Computed values

Crystal	Symmetry	System	expt.	Functional	Remark	Result
GeSi5C6	P31m	ε_biax = +0.5% in the (10-10) plane	-	GFN1-xTB (tight binding)	-	cell volume per atom 12 Å^3/atom
wurtzite ZnS	P63mc	-3.6% uniaxial strain along [11-20], other dimensions held	unstrained ZnS (P63mc): hole mass 0.49 m_e (in the basal plane, top)	PBEsol+D3(BJ)	-	harmonic mean of the directional hole effective masses 0.455 m_0; energy relative to the unstrained structure 10.62 meV atom⁻¹; applied uniaxial stress (σ > 0 for tension) -5.056 GPa
hexagonal lithium phosphide	-	ε_biax = +2% in the (0001) plane	unstrained Li3P (P63/mmc): volume 14.63 Å³/atom (167 K, diffraction)	revPBE+D3(BJ)	-	cell volume per atom 13 Å^3/atom
CuInO2 (copper indium oxide)	P3m1	+1% uniaxial strain parallel to [0001]	unstrained CuInO2 (R-3m): volume 13.60 Å³/atom (diffraction)	PBE+D3(BJ)	-	cell volume per atom 14 Å^3/atom
ScAlN2	P4/mmm	ε_biax = -1% in the (001) plane	-	PBE	-	theoretical band-gap energy 0.7 eV
GeSiN2O	Cc	+1% uniaxial strain parallel to [010]	-	PBEsol	-	lattice constant a 9.129 Å; b-axis lattice constant 5.702 Å; c 4.988 Å; mass density 3.703 g/cm3; average nearest-neighbor distance ⟨dNN⟩ 1.699 Å; shortest Ge–neighbor distance in the first coordination shell 1.765 Å
KTlAl2H8	Cmmm	-	-	PBEsol	-	me* 0.32 m_0
BaCaCr2O6	P4/mmm	FM state	-	PBE	doubtful: it includes the strain energy of another functional's geometry	ΔEf -2.5 eV/atom
hcp Li	P63/mmc	-2% uniaxial strain along [11-20]	unstrained Li (phase not stated): band gap 0 eV (a metal, no gap)	PBE	-	theoretical band-gap energy 0.0 eV
GeTiO3	Amm2	-	-	PBE	-	ΔEf -2.2 eV/atom
W4S3Se5	Pm	+1.2% shear strain between [010] and [001]	-	r2SCANh	-	theoretical lowest direct bandgap 1.806 eV
zinc-blende gallium antimonide	F-43m	-	-	PBE	-	cell volume per atom 30 Å^3/atom
WMo3S3Se5	P3m1	ε_biax = +1.6% in the (0001) plane	-	PBE+D3(BJ)	-	theoretical lowest direct bandgap 1.300 eV
Al3PAs2	I-4m2	-	-	GW (G0W0@PBE)	-	theoretical lowest direct bandgap 2.496 eV
ZrSe3 (zirconium triselenide)	-	atomically thin sheet, strained +0.8% along both in-plane axes	-	r2SCAN	-	conduction band minimum below the vacuum level 4.9 eV
calcium-ferrite-type CaCo2O4	-	+1% uniaxial strain parallel to [100]	-	PBEsol	-	theoretical band-gap energy 0.4 eV